Simulation summary

| Formula | Space group | System | Method | Remark | Result | measured |
|---|---|---|---|---|---|---|
| Sb2OSe2 | C2/m | - | r2SCAN+D3(BJ) | - | average distance from the Sb site to its first coordination shell 2.564 Å | - |
| TaW2Ti | C2/m | - | DFT (LDA) | doubtful: it includes the strain energy of another functional's geometry | formation energy -0.03 eV per atom | - |
| In4GaAs5 | Imm2 | - | DFT (r2SCAN) | - | V/N 27.3 Å³ per atom | - |
| HgMg3S4 | P-4m2, No. 115 | - | PET-OMAD-S (machine-learned potential) | - | c44 25.00 GPa; Poisson's ratio (Hill) 0.366; aggregate compressional wave velocity VP 4.678 km/s; transverse sound velocity vt of the polycrystalline aggregate 2.152 km/s; elastic Debye temperature θD 253.2 K | - |
| FeAu3 | Pmmn, No. 59 | on the lattice of TaAu3 | DFT (LDA) | - | mean density of states in a window of roughly ±0.2 eV centred on EF 0.829 states/eV per atom; spin polarization around the Fermi energy -66.59 %; maximum site-projected spin moment 3.114 μB | unstrained FeAu3 (alloy, Fm-3m): ordered moment 3 μB (for Fe, SQUID magnetometry) |
| Ta2Ru2NiCo3 | C2/m, No. 12 | - | DFT (PBEsol) | - | bulk modulus B 277 GPa | - |
| CrRh4CuGa2 | P4/mmm | at 2.5 GPa | PET-OMat-S (machine-learned potential) | - | V/N 13.4 Å³ per atom | - |
| InGa4PSb4 | R3m | - | DFT (PBEsol) | without LO-TO splitting | highest optical phonon frequency at Γ 308 cm-1 | - |
| ZrPtIn | P63/mmc | - | hybrid DFT (HSE06) | - | mean density of states in a window of roughly ±0.2 eV centred on EF 0.343 states/eV per atom | - |
| HfNbSi4C6 | Cm, No. 8 | - | PET-MAD-S 1.6 (machine-learned potential) | - | V/N 11.7 Å³ per atom | - |
| MgAg2SiS4 | I-42m, No. 121 | at 2 GPa | DFT (r2SCAN) | without LO-TO splitting | highest optical phonon frequency at Γ 519 cm-1 | - |
| RbCaH2F | P4/mmm, No. 123 | +1.6% uniaxial strain along [100] | DFT (PBEsol) | without LO-TO splitting | highest optical phonon frequency at Γ 1141 cm-1 | - |